{"formula": "As2S3", "sg": "C2", "xc": "HSE06 hybrid DFT", "calculated smallest direct gap [eV]": 2.27, "measured": "As2S3 (phase not stated): smallest direct gap = 2.8 eV (single crystal, absorption)"}
{"formula": "KSrTaO4", "sg": "Cmcm", "xc": "r2SCAN meta-GGA", "calculated smallest direct gap [eV]": 3.26}
{"formula": "PdPtF8", "sg": "C2", "xc": "HSE06 hybrid DFT", "calculated smallest direct gap [eV]": 2.54}
{"formula": "LiMn2AgAs2", "sg": "P4/nmm", "xc": "HSE06 hybrid DFT", "calculated smallest direct gap [eV]": 1.53, "theoretical density [g/cm3]": 5.35}
{"formula": "zinc blende MnSe", "sg": "F-43m", "xc": "r2SCAN meta-GGA", "calculated smallest direct gap [eV]": 2.24, "measured": "MnSe (F-43m): band gap = 3.4 eV (film)"}
{"formula": "CsNaSe", "sg": "P63/mmc", "xc": "HSE06 hybrid DFT", "calculated smallest direct gap [eV]": 2.86}
{"formula": "Cs2NbClF6", "sg": "Fmm2", "xc": "HSE06 hybrid DFT", "calculated smallest direct gap [eV]": 4.95}
{"formula": "NH4SnI5", "sg": "R3m", "case": "nonmagnetic calculation", "xc": "r2SCAN meta-GGA", "calculated smallest direct gap [eV]": 1.42}
{"formula": "α-VO(SO4)", "sg": "P4/n", "xc": "r2SCAN meta-GGA", "calculated smallest direct gap [eV]": 1.83}
{"formula": "KBaSb", "sg": "Pnma", "xc": "r2SCAN meta-GGA", "calculated smallest direct gap [eV]": 1.22}
{"formula": "LiGaSiTe4", "sg": "I-4", "xc": "r2SCAN meta-GGA", "calculated smallest direct gap [eV]": 0.74}
{"formula": "rhombohedral Bi2Te3", "sg": "R-3m", "xc": "HSE06 hybrid DFT", "calculated smallest direct gap [eV]": 0.75, "measured": "smallest direct gap = 0.18 eV"}